{"formula": "Cs2Cr3ThO12", "sg": "R32", "xc": "DFT (r2SCAN)", "density [g/cc]": 3.93, "decomposition energy ΔE_d (compound minus competing phases) [meV atom⁻¹]": 13, "cohesive energy of the solid [eV/atom]": 5.20}
{"formula": "titanium tantalum phosphide (Ti3TaP4)", "sg": "R3m", "xc": "DFT (r2SCAN)", "net spin moment [μB/atom]": 0.00}
{"formula": "UB3C3", "sg": "Pm-3n", "xc": "DFT (r2SCAN)", "density [g/cc]": 8.81, "decomposition energy ΔE_d (compound minus competing phases) [meV atom⁻¹]": 389, "cohesive energy of the solid [eV/atom]": 6.65, "DOS at E_F [per eV per atom]": 0.04}
{"formula": "Sc2CS", "sg": "P6_3/mmc", "xc": "r²SCAN+rVV10", "calculated band gap [eV]": 0.00}
{"formula": "Co2ZnGa intermetallic", "sg": "I4/mmm", "xc": "DFT (r2SCAN)", "volume per atom [Å³/atom]": 11.7}
{"formula": "ScPd4In3 intermetallic", "sg": "P4/mmm", "case": "ISPIN = 1", "xc": "DFT (PBE)", "bulk modulus [GPa]": 117}
{"formula": "sodium silver gallium oxide (NaAgGa2O4)", "sg": "I-4", "xc": "r²SCAN+rVV10", "E_f [eV/atom]": -1.72}
{"formula": "chalcostibite CuSbS2", "sg": "Pnma", "xc": "hybrid DFT (HSE06)", "calculated band gap [eV]": 1.69, "observed": "band gap = 1.5 eV (direct, p-type)"}
{"formula": "cesium lithium cobalt fluoride (Cs2LiCoF6)", "sg": "P-3m1", "xc": "r²SCAN+rVV10", "density [g/cc]": 4.67, "decomposition energy ΔE_d (compound minus competing phases) [meV atom⁻¹]": -32, "cohesive energy of the solid [eV/atom]": 4.20}
{"formula": "LuSr2SbO6", "sg": "R-3", "xc": "G₀W₀@r²SCAN", "calculated smallest vertical QP gap minus fundamental QP gap (G₀W₀ without e–h interaction) [eV]": 0.24}
{"formula": "barium metaniobate (BaNb2O6)", "sg": "P6_3/m", "xc": "DFT (r2SCAN)", "volume per atom [Å³/atom]": 15.7, "observed": "BaNb2O6 (P21/c): volume = 13.86 Å³/atom (diffraction)"}
{"formula": "MoRuB", "sg": "P-62m", "xc": "DFT (r2SCAN)", "net spin moment [μB/atom]": 0.13}
{"formula": "Hg3Te2Se", "sg": "C2", "xc": "r²SCAN+rVV10", "density [g/cc]": 8.80, "decomposition energy ΔE_d (compound minus competing phases) [meV atom⁻¹]": 13, "cohesive energy of the solid [eV/atom]": 1.84}
{"formula": "magnesium scandium ruthenium oxide (Mg2ScRuO6)", "sg": "Pc", "xc": "DFT (r2SCAN)", "density [g/cc]": 4.50, "cohesive energy of the solid [eV/atom]": 5.59}
{"formula": "lithium vanadium sulfide (LiV3S6)", "sg": "P-1", "case": "u: 5.1, double counting: fixed, kelvin: 600", "xc": "PBEsol+DMFT at 600 K with U = 5.1 eV and a fixed double counting", "proportion of states on the magnetic ions at the poorer edge of the DMFT band gap, defined as 0 if the gap is absent or set by a broad band [%]": 0.0}
{"formula": "potassium manganese zirconium fluoride (KMnZrF7)", "sg": "Cmcm", "xc": "r²SCAN+U", "remark": "the magnetic order is undecided", "net spin moment [μB/atom]": 0.50}